Simulation summary

Within HISS, CrTa$_{4}$NbGe$_{6}$ (P2/m) is found to have a magnetic moment per atom of 0.25 Bohr magnetons per atom.
Within TM, CoVAl (I4mm) (remark: doubtful: it includes the strain energy of another functional's geometry) is found to have a formation energy from the elements of -0.32 eV per atom.
Within TM, PtFePdNi (P2/m) is found to have a density of states within about 0.2 eV of the Fermi energy of 0.852 states/eV per atom, an average Fermi velocity of 3.403 10⁵ m/s, a spin polarization P close to the Fermi level of -60.80 % and a largest atomic spin magnetic moment of 3.087 μ_B.
K$_{2}$SnAs$_{2}$ (Ibam) was studied in HSE06, where its calculated smallest direct gap equals 1.809 eV and its m$_{h}$* (harmonic average over directions) equals 1.340 m_e.
Within PET-MAD-S 1.6 (machine-learned potential), Pb$_{2}$SnS$_{2}$Te (P3m1) is found to have a min. optical phonon freq. at Γ (imag. as negative) of 29.27 cm^-1.
Within SevenNet-0 (machine-learned potential), CdMnSi (P4/nmm) (in the unit cell of MgMnSi) (remark: doubtful: it relaxed to a cell whose proportions differ from the given one's by over 8%) is found to have an elastic stiffness constant C$_{11}$ of 128.6 GPa, an elastic stiffness constant C$_{12}$ of 80.74 GPa, an elastic stiffness constant C$_{13}$ of 95.79 GPa, an elastic stiffness constant C$_{33}$ of 155.5 GPa and an elastic stiffness constant C$_{44}$ of -20.65 GPa.
Within HSE06+D3, Si$_{2}$H$_{6}$Zn (P2$_{1}$/c) is found to have a V/N of 13.5 A^3/atom.
β-MoNi$_{4}$ was studied in r2SCAN+rVV10, where its density of states within about 0.2 eV of the Fermi energy equals 0.973 states/eV per atom.
Sn2V2SSe7 (P3m1) was studied in r2SCAN+D3(BJ), where its magnetic moment per atom equals 0.21 Bohr magnetons per atom.
Within LDA, diiron silicide (Fe$_{2}$Si) (P$\bar{6}$2m) is found to have a density of states within about 0.2 eV of the Fermi energy of 0.727 states/eV per atom, a spin polarization P close to the Fermi level of -55.52 % and a largest atomic spin magnetic moment of 2.215 μ_B.
Within HSEsol, CrCoPt$_{6}$ (P4mm) (+1% equibiaxial strain in (001)) is found to have a density of states within about 0.4 eV of the Fermi energy of 0.617 states/eV per atom and a largest atomic spin magnetic moment of 3.450 μ_B.
Within WC, CoNi$_{2}$Si$_{2}$ (I4/mmm) (in the unit cell of WNi$_{2}$Si$_{2}$) is found to have a density of states within about 0.2 eV of the Fermi energy of 0.749 states/eV per atom, a spin polarization P close to the Fermi level of -8.47 % and a largest atomic spin magnetic moment of 0.834 μ_B.
silica (SiO$_{2}$) (P2$_{1}$/c) was studied in SG4, where its calculated smallest direct gap equals 5.789 eV. Experimentally, SiO2 (P42/mnm) has an optical gap of 8.75 eV (single crystal, 290 K, optical absorption threshold).
3R-NbS2 (R3m) was studied in HSEsol, where its calculated band gap E$_{g}$ equals 0.00 eV. Experiment gives NbS2 (phase not stated) a band gap of 0 eV (a metal, no gap).
Within PET-OMat-S+D3(BJ) (machine-learned potential), C$_{18}$H$_{16}$Cl$_{2}$N$_{4}$Pd (P$\bar{1}$) (at p = 2 GPa) is found to have a V/N of 9.3 A^3/atom. Experimentally, C18H16Cl2N4Pd (P-1) at ambient pressure has a volume of 10.46 Å³/atom (100 K, diffraction).
Nb$_{4}$VRh$_{5}$ (P4/mmm) (+1.5% equibiaxial strain in (001)) was studied in r²SCAN (remark: doubtful), where its ΔE vs. the undeformed cell equals 7.470 meV atom⁻¹.
Within SevenNet-l3i5 (machine-learned potential), RhNi$_{4}$ (I4/mmm) (under biaxial strain of +2% in the (001) plane, other dimensions fixed) is found to have a ΔE vs. the undeformed cell of 12.13 meV atom⁻¹ and a mean in-plane stress σ$_{∥}$ (positive = tensile) of 8.012 GPa.
C15 ScCo$_{2}$ (in the unit cell of UCo$_{2}$) was studied in optB86b-vdW, where its magnetic moment per atom equals 0.50 Bohr magnetons per atom.
Within r²SCAN, Ge5Si10C (P3m1) is found to have a cell parameter a of 3.803 angstrom, a c of 25.18 angstrom, a density of 3.453 g/cm^3, an average nearest-neighbor distance of 2.293 angstrom, a min. Si–1NN distance of 1.926 angstrom and a longest center-to-vertex distance in the Si coordination polyhedron of 2.419 angstrom.
ZrSnO$_{4}$ (Pmm2) was studied in r2SCAN50, where its calculated band gap E$_{g}$ equals 7.46 eV.
Within WC, CoPd$_{2}$Ni$_{6}$ (C2/m) is found to have a calculated band gap E$_{g}$ of 0.00 eV.
AlInCr$_{2}$O$_{8}$ (P$\bar{3}$m1) was studied in SevenNet-l3i5 (machine-learned potential), where its min. optical phonon freq. at Γ (imag. as negative) equals -71.53 cm^-1.
Within PBEsol, lead metastannate (PbSnO$_{3}$) (R$\bar{3}$) is found to have an elastic stiffness constant C$_{33}$ of 18.37 GPa, an elastic stiffness constant C$_{44}$ of 17.87 GPa, a Poisson's ratio (Voigt–Reuss–Hill average) of 0.253, a speed of sound (longitudinal, polycrystalline) of 3.075 km/s, a polycrystalline shear wave velocity of 1.770 km/s and a Θ$_{D}$ (elastic) of 229.9 K.
Zr2NbSb (P4/mmm) was studied in PBEsol, where its density of states within about 0.2 eV of the Fermi energy equals 0.600 states/eV per atom and its average Fermi velocity equals 4.100 10⁵ m/s.